DFT results

CdPbS2 (space group P3m1), at the lattice parameters of CdHgS2 by PBE+D3(BJ) (remark: without LO-TO splitting) => top zone-centre optical mode 329 cm-1
RbLiF2 (space group C2/c), +2% [100] uniaxial strain, lateral dimensions fixed by PET-MAD-S 1.6 (machine-learned potential) => strain energy per atom 1.315 meV atom⁻¹, tension-positive uniaxial stress 1.319 GPa
La2Mn2O7 (space group Fd-3m) by SevenNet-l3i5 (machine-learned potential) => polycrystalline P-wave velocity 6.676 km/s, v_t (polycrystal) 3.466 km/s, Debye temperature Θ_D from the average sound velocity 494.2 K
Na2PtO3 (space group Fddd) by PET-MAD-S 1.6 (machine-learned potential) => volume 11 A^3/atom [experiment: volume = 11.17 Å³/atom (diffraction)]
Ta2Nb3N5 (space group Cm) by PET-MAD-S 1.6 (machine-learned potential) => lowest zone-centre optic mode frequency (negative when imaginary) 158.6 cm-1
PtAu (space group P-6m2), +1% uniaxial strain parallel to [0001] by PET-OMat-S (machine-learned potential) => strain energy per atom 0.747 meV atom⁻¹, tension-positive uniaxial stress 1.414 GPa
MgCd3Te4 (space group Cm) by LDA => volume 33 A^3/atom
Pb5STe4 (space group I4/mmm) by AM05 => ΔH_f -0.4 eV per atom
CaMg2Bi2 (space group P-3m1), +3% [0001] uniaxial strain, lateral dimensions fixed by PBEsol => electron effective mass m* 0.04 mₑ
β-Ge3N4, +2% uniaxial strain parallel to [0001] by PBE => volume 13 A^3/atom
Sr2CaO3 (space group P-3m1) by PBE => Debye temperature Θ_D from the average sound velocity 473.7 K
BaFe2SnO6 (space group R3) by SevenNet-0 (machine-learned potential) (remark: without LO-TO splitting) => top zone-centre optical mode 631 cm-1
TaNiAl2 (space group I4/mmm) by r2SCAN (remark: without LO-TO splitting) => top zone-centre optical mode 329 cm-1
AlIn4GaTe3Se3, free-standing 2D crystal, under an in-plane biaxial strain of -1.5% by PBE => electron effective mass m* 0.15 mₑ
Cu2MgSiSe4 (space group P-3m1) by PBE => volume 23 A^3/atom [experiment: Cu2MgSiSe4 (Pmn21): volume = 21.98 Å³/atom (293 K, diffraction)]
ZrReS2Te2 (space group P-6m2) by PBE+D3(BJ) => density of states within about 0.2 eV of the Fermi energy 0.797 states/eV per atom, spin polarization P close to the Fermi level 10.92 %, largest local magnetic moment (spin contribution) 0.308 Bohr magnetons
ZrTiVN (space group P-6m2), under biaxial strain of -3% in the (0001) plane by PBEsol => strain along the (0001) plane normal 2.020 %
Hf3Ta2Al3 (space group P63/mcm) by PBEsol => ΔH_f -0.3 eV per atom
Hf2S3O (space group P21) by PET-MAD-S 1.6 (machine-learned potential) => volume 19 A^3/atom
CdZn3S4 (space group P3m1), +1% biaxial strain in the (0001) plane by TPSS => electron effective mass m* 0.17 mₑ
Ga7Sb4As3 (space group R3m) by PBE => ρ 5.199 g/cm^3, mean nearest-neighbour distance 2.563 Å, lattice constant a 4.264 Å, c lattice constant 73.03 Å, ⟨d⟩ from the Sb site to its 4 NNs 2.654 Å
elpasolite Cs2KInF6 (space group Fm-3m), +3% shear strain between [110] and [001] by PBE => mean nearest-neighbour distance 2.400 Å, minimum first-shell coordination distance d_min of Cs 3.292 Å, d_max from Cs to its first coordination shell 3.407 Å
HfO2 (space group Pca21), under biaxial strain of +2% in the (001) plane by PBEsol => d_max from Hf to its first coordination shell 2.281 Å, strain along the (001) plane normal -1.196 %
Ta2MoHg (space group Fm-3m) by PBEsol => lowest zone-centre optic mode frequency (negative when imaginary) 117.4 cm-1
Ti3Ni3SiGe2 (space group P-62m) by PBEsol => total density of states (TDOS) at E_F 0.658 states/eV per atom
Mg3HgSTe3 (space group Pmm2) by PBEsol => compression modulus 40 GPa
FeCoPt2 (space group I-4m2) by EAM (force field) => volume 13 A^3/atom
SrTiNi2Zn (space group Amm2), +2% biaxial strain in the (001) plane by rSCAN => density of states within about 0.2 eV of the Fermi energy 0.845 states/eV per atom
La2GeSiO7 (space group Cm) by PBEsol0 => calculated band-gap energy 6.6 eV
IrCoNiSi6 (space group I4mm), under biaxial strain of +1.5% in the (001) plane by PBE => strain along the (001) plane normal -1.962 %
TaSi2C3 (space group P3m1), +1% biaxial strain in (0001), no Poisson relaxation by PBEsol => mean nearest-neighbour distance 1.943 Å, minimum first-shell coordination distance d_min of Ta 2.047 Å, d_max from Ta to its first coordination shell 2.157 Å
MgBr2 (space group P42/mnm) by PBEsol (remark: without LO-TO splitting) => top zone-centre optical mode 279 cm-1